First-principles data

With DFT (PBEsol), we obtain for francium gallium bismuth oxide (Fr₂Ga₂Bi₂O) (C2/m) (remark: without LO-TO splitting) a maximum zone-center phonon frequency (no LO-TO splitting) of 595 cm-1.
With PET-OMat-S (machine-learned potential), we obtain for hcp Ag (P6₃/mmc) (under +2.25% shear between [0001] and [112̄0]) (remark: without LO-TO splitting) a maximum zone-center phonon frequency (no LO-TO splitting) of 158 cm-1.
With DFT (PBEsol), we obtain for scheelite-type BiAsO₄ (remark: without LO-TO splitting) a maximum zone-center phonon frequency (no LO-TO splitting) of 779 cm-1.
With PET-OMAD-S (machine-learned potential), we obtain for Ga₂BaSe₂Te₂ (Cccm) (remark: without LO-TO splitting) a maximum zone-center phonon frequency (no LO-TO splitting) of 253 cm-1.
With DFT (PBEsol), we obtain for VRuCuZn intermetallic (F4̄3m) (remark: without LO-TO splitting) a maximum zone-center phonon frequency (no LO-TO splitting) of 225 cm-1.
With rev-vdW-DF2, we obtain for delafossite LaCuO2 (R-3m) (-2.4% biaxial strain in the (0001) plane) (remark: doubtful: the differences between the cells may be largely numerical noise or rounding; without LO-TO splitting) a maximum zone-center phonon frequency (no LO-TO splitting) of 623 cm-1. In experiments on unstrained LaCuO2 (3-layer polytype, R-3m), the highest zone-centre phonon is 652 cm⁻¹ (powder, Raman).
With MACE-MPA-0+D3(BJ) (machine-learned potential), we obtain for Zn₃Cd₂S₃Se₂ (Imm2) (remark: without LO-TO splitting) a maximum zone-center phonon frequency (no LO-TO splitting) of 309 cm-1.
With optB88-vdW, we obtain for potassium silver gold telluride (K₂AgAuTe₂) (P6̄m2) (remark: without LO-TO splitting) a maximum zone-center phonon frequency (no LO-TO splitting) of 142 cm-1.
Calculations on BaSr2CaSe4 (P2/m) with DFT (r2SCAN) (remark: without LO-TO splitting) yield a maximum zone-center phonon frequency (no LO-TO splitting) of 187 cm-1.
Calculations on Si13C (I-4m2) (on the lattice of Ge13C) with PET-OMat-S (machine-learned potential) (remark: without LO-TO splitting) yield a maximum zone-center phonon frequency (no LO-TO splitting) of 492 cm-1.
With hybrid DFT (HSE06), we obtain for δ-WN (under +1.5% shear between [0001] and [11̄00]) (remark: without LO-TO splitting) a maximum zone-center phonon frequency (no LO-TO splitting) of 515 cm-1.
With PET-MAD-S 1.6 (machine-learned potential), we obtain for Ti3Sn (Pm-3m) (+1% uniaxial strain along [111]) (remark: without LO-TO splitting) a maximum zone-center phonon frequency (no LO-TO splitting) of 254 cm-1.
With DFT (PBEsol), we obtain for 2H-NiBaO₃ ((101̄0) in-plane biaxial strain of -1.5%) (remark: without LO-TO splitting) a maximum zone-center phonon frequency (no LO-TO splitting) of 659 cm-1.
Calculations on CsCl-type AlIr with hybrid DFT (HSE06) (remark: without LO-TO splitting) yield a maximum zone-center phonon frequency (no LO-TO splitting) of 293 cm-1.
Calculations on Ga₃InP₃Sb (P3m1) (at 2 GPa) with DFT (PBEsol) (remark: without LO-TO splitting) yield a maximum zone-center phonon frequency (no LO-TO splitting) of 374 cm-1.
With DFT (r2SCAN), we obtain for CdBeGe₂As₄ (I4̄) (remark: without LO-TO splitting) a maximum zone-center phonon frequency (no LO-TO splitting) of 470 cm-1.
With hybrid DFT (HSE06), we obtain for L12 Ni3Fe (Pm-3m) (+2.4% biaxial strain in the (001) plane) (remark: without LO-TO splitting) a maximum zone-center phonon frequency (no LO-TO splitting) of 299 cm-1.
With MACE-MPA-0 (machine-learned potential), we obtain for mercury tantalum oxide (HgTa₂O₆) (Imm2) (remark: without LO-TO splitting) a maximum zone-center phonon frequency (no LO-TO splitting) of 876 cm-1.
Calculations on lithium iron fluoride (LiFeF₆) (R3̄) (under +3.6% shear between [0001] and [112̄0]) with PBEsol0 (remark: without LO-TO splitting) yield a maximum zone-center phonon frequency (no LO-TO splitting) of 705 cm-1.
With HSE06+D3, we obtain for NBrCl (P1̄) (remark: without LO-TO splitting) a maximum zone-center phonon frequency (no LO-TO splitting) of 2548 cm-1.
With DFT (PBEsol), we obtain for TiAu2 (P4/nmm) (remark: without LO-TO splitting) a maximum zone-center phonon frequency (no LO-TO splitting) of 279 cm-1.
Calculations on hafnium silicide (Hf₂Si) (I4/mcm) ((001) biaxial strain, ε∥ = +2.4%, ε⊥ = 0) with hybrid DFT (HSE06) (remark: without LO-TO splitting) yield a maximum zone-center phonon frequency (no LO-TO splitting) of 321 cm-1.
With rVV10, we obtain for H (P6₃/mmc) (at 2 GPa) (remark: without LO-TO splitting) a maximum zone-center phonon frequency (no LO-TO splitting) of 4378 cm-1.
Calculations on calcium magnesium bismuth chloride (CaMgBiCl) (R3̄m) with r2SCAN+D3(BJ) (remark: without LO-TO splitting) yield a maximum zone-center phonon frequency (no LO-TO splitting) of 256 cm-1.
Calculations on wolframite-type MoMgO₄ ((001) biaxial strain, ε∥ = -3.6%, ε⊥ = 0) with DFT (r2SCAN) (remark: without LO-TO splitting) yield a maximum zone-center phonon frequency (no LO-TO splitting) of 952 cm-1.
With DFT (PBEsol), we obtain for TaRhNi2 (P4/mmm) (remark: without LO-TO splitting) a maximum zone-center phonon frequency (no LO-TO splitting) of 257 cm-1.
Calculations on In₂Ag₂SeS₃ (C2) ((001) in-plane biaxial strain of +1.5%) with DFT (r2SCAN) (remark: without LO-TO splitting) yield a maximum zone-center phonon frequency (no LO-TO splitting) of 312 cm-1.
Calculations on TiCo₂Al₂ intermetallic (I4/mmm) (at 4 GPa) with MACE-MPA-0 (machine-learned potential) (remark: doubtful: it relaxed to a cell whose proportions differ from the given one's by over 8%; without LO-TO splitting) yield a maximum zone-center phonon frequency (no LO-TO splitting) of 337 cm-1.
Calculations on Ga₂Se₂Te (Immm) with hybrid DFT (HSE06) (remark: without LO-TO splitting) yield a maximum zone-center phonon frequency (no LO-TO splitting) of 234 cm-1.
With Stillinger-Weber (force field), we obtain for Cd₇S₂Se₃Te₂ (R3m) (remark: without LO-TO splitting) a maximum zone-center phonon frequency (no LO-TO splitting) of 351 cm-1.
Calculations on SnGeSi (C2/m) ((100) biaxial strain, ε∥ = -2.4%, ε⊥ = 0) with PET-OMAD-S (machine-learned potential) (remark: without LO-TO splitting) yield a maximum zone-center phonon frequency (no LO-TO splitting) of 470 cm-1.
Calculations on FeRh2In (P4/mmm) (at 9 GPa) with DFT (r2SCAN) (remark: without LO-TO splitting) yield a maximum zone-center phonon frequency (no LO-TO splitting) of 264 cm-1.